DFT results

## rhombohedral GeCrTe<sub>3</sub> (R-3, No. 148)
r2SCAN+rVV10 results
maximum local spin moment: 3.264 μ_B
measured: ordered moment = 3 μB (layered van der Waals crystal, ferromagnetic, single crystal, for Cr, 10 K, magnetization)

## rhombohedral CrF<sub>3</sub> (R-3c, No. 167)
DFT-PBEsol results
maximum local spin moment: 2.819 μ_B
measured: ordered moment = 3 μB (for Cr, 4.2 K)

## trigonal Sn<sub>3</sub>Ge<sub>2</sub>Si (P3m1, No. 156), Bi substitutional on Sn (Bi<sub>Sn</sub>) (next to 3 Ge and 1 Sn), 1 in every 12 substituted
WC results
D(E) averaged from about 0.4 eV below to about 0.4 eV above E<sub>F</sub>: 0.139 states/eV per atom

## rhombohedral TiMg<sub>2</sub>GeO<sub>6</sub> (R3, No. 146), neutral Mg-on-Ge antisite defect (Mg<sub>Ge</sub>), 40 atoms per supercell
DFT (LDA) results
net magnetic moment of the simulation cell (spin only): 2 μ_B
maximum local spin moment: 0.263 μ_B